Computed values

r2SCAN gives NaTmS2 (R-3m) a largest local spin magnetic moment μ_spin of 1.896 μ_B. PBE0 predicts that Cs2TlTiBr6 (I4/mmm) has a largest local spin magnetic moment μ_spin of 0.913 μ_B. SCAN+rVV10 predicts that Pd3Ni (P63/mmc) has a largest local spin magnetic moment μ_spin of 1.100 μ_B. r2SCAN predicts that La2NiO4 (Cmce) has a largest local spin magnetic moment μ_spin of 1.659 μ_B. Measurements on it find an ordered moment of 1.7 μB (for Ni, roughly, by neutron diffraction). PBEsol gives the (11-20) facet of F6FrOs (#148) (8.1 Å thin film) a largest local spin magnetic moment μ_spin of 1.569 μ_B. r2SCAN0 predicts that a Ga substitutional on Zn (Ga_Zn) in BBr2O3RbZn2 (#155) (1 in every 8 substituted) (remark: doubtful: the result may have an error that comes from the set-up or the analysis) has a largest local spin magnetic moment μ_spin of 0.208 μ_B. PBEsol+SOC predicts that the (10-10) facet of cesium manganese bromide (#194) (6.5 Å thin film) (remark: not the ground state) has a largest local spin magnetic moment μ_spin of 4.404 μ_B and a largest single-atom μ_orb (magnitude) of 0.010 μ_B. HSE06 predicts that Br6CrLiRb2 (#164) has a largest local spin magnetic moment μ_spin of 3.030 μ_B.